Computed values

Bh CoPt (P-6m2); LDA; magnetic moment 1.07 μB per atom; vs expt.: CoPt (P4/mmm): net moment = 1.2 μB/atom
face-centered cubic Au (111), 9.5 Å film; r2SCAN+D3(BJ); work function 5.13 eV; vs expt.: work function = 5.31 eV ((111) face)
Rh3Cu2Pd intermetallic (P-62m); r2SCAN+rVV10; density of states within about 0.4 eV of the Fermi level 1.124 states/eV per atom; spin polarisation near the Fermi level -37.79 %; largest spin moment on one atom 0.783 μB
gold selenide AuSe, slab cut parallel to the (010) plane, about 8 Å thick, with Ag for the outermost Au; PBEsol; mean distance to the nearest neighbour 2.485 Å; height between the outermost atoms 5.992 Å; distance from a replaced site to the nearest atom of the rest of the film 2.514 Å
W2CuAl5 intermetallic (P4/mmm), In_Al (next to 6 Al, 2 Cu and 4 W), 1 in 20; PET-OMAD-S (machine-learned potential); substitution energy 1.24 eV
gadolinium indium nitride GdInN2 (R-3m), Gd_In⁰, 28-atom cell, from the pure elements; PBE; formation energy -3.40 eV
In2O3 (C2/m); PBEsol; shortest distance between two atoms 2.055 Å
rhombohedral NiS (11-20), 4.7 Å film; PBE; surface energy 0.74 J/m²
silver selenide Ag2Se (Cmcm), (100) surface plane, 6.8 Å film; LDA; calculated band gap 1.00 eV; vs expt.: bulk Ag2Se (phase not stated): band gap = 0.15 eV (298 K, direct)
ordered Al0.75Ga0.25N (Pm-3m), V_N⁰ (next to 4 Al and 2 Ga), 32-atom cell, from the pure elements; PBE (remark: doubtful: it includes the strain energy of another functional's geometry); formation energy 4.35 eV
Cd2SbPS6 (Cm), 2D sheet, 1 layer; PET-MAD-S 1.6+D3(BJ) (machine-learned potential); cleavage energy 0.30 J/m²
aluminum nitride AlN (F-43m), N_i⁰, 54-atom cell; r2SCAN; largest spin moment on one atom 0.485 μB